Q: What does rMS-RPBEl give for Co1 Zn1 Zr2 in P4/mmm (remark: not the ground state; doubtful)?
A: The calculated electronic band gap is 0.00 eV.

Task: estimate the r2SCAN meta-GGA result for Ca3 Mg1 Zn3 in Imm2.
Answer: calculated electronic band gap 0.00 eV

Q: What does TPSSh give for Ga2 Mg1 Se4 in P-42m?
A: The calculated electronic band gap is 2.05 eV.
In experiments on Ga2 Mg1 Se4 (defect chalcopyrite-like, tetragonal, I-4), the band gap is 2.96 eV (powder, 300 K, UV-Vis-NIR diffuse reflectance).

Task: estimate the GW (G0W0@PBEsol) result for Hf1 O6 Sc2 Sr1 in P4/mmm.
Answer: calculated electronic band gap 2.73 eV

Task: estimate the r2SCAN meta-GGA result for Au2 Fe3 in P4/mmm (on the lattice of Fe3Ni2).
Answer: calculated electronic band gap 0.00 eV

Task: estimate the r2SCAN meta-GGA result for Mg5 Zn1 in Pmma.
Answer: calculated electronic band gap 0.00 eV

Task: estimate the DD-PBE0 result for Ba1 H5 Rh1 Sr1 in Imm2 (+1.2% uniaxial strain along [100]).
Answer: calculated electronic band gap 0.93 eV

Q: What does PBE0 give for Ba1 C4 O4 in I4₁/amd?
A: The calculated electronic band gap is 6.41 eV.

Task: estimate the DD-RSH-CAM result for C₁₄H₉I in Pnma (at 6 GPa).
Answer: calculated electronic band gap 3.36 eV

Q: What does SG4 give for stannite-type Cu₂ZnSnSe₄?
A: The calculated electronic band gap is 0.00 eV.
Experimentally, Cu2ZnSnSe4 (I-4) has a band gap of 1.0 eV.

Task: estimate the HSE06 hybrid DFT result for LuAu2Sn in Fm-3m.
Answer: calculated electronic band gap 0.00 eV

Q: What does HSE06+D3(BJ) give for CH₃N₃O₂S in P-1 (at 0.5 GPa)?
A: The calculated electronic band gap is 5.73 eV.

Task: estimate the r2SCAN meta-GGA result for Al2 Ru1 in Fddd (-1% biaxial strain in the (001) plane) (remark: doubtful: the gap is so narrow that the bands may be crossed or inverted).
Answer: calculated electronic band gap 0.10 eV
In experiments on unstrained Al2 Ru1 (Fddd), the band gap is 0.3 eV (polycrystal, 95% dense, Arrhenius fit of resistivity above 500 K).

Task: estimate the vdW-DF3-opt1 result for Ba3ZrTi2O9 in Cmmm (at 6 GPa).
Answer: calculated electronic band gap 2.15 eV

Task: estimate the TASK result for Cd3 Se3 Te2 Zn2 in Cm (-2.25% uniaxial strain along [100]).
Answer: calculated electronic band gap 1.77 eV

Task: estimate the r2SCAN+rVV10 result for Co2 Fe1 Ni4 Pt1 in Pmmm.
Answer: calculated electronic band gap 0.00 eV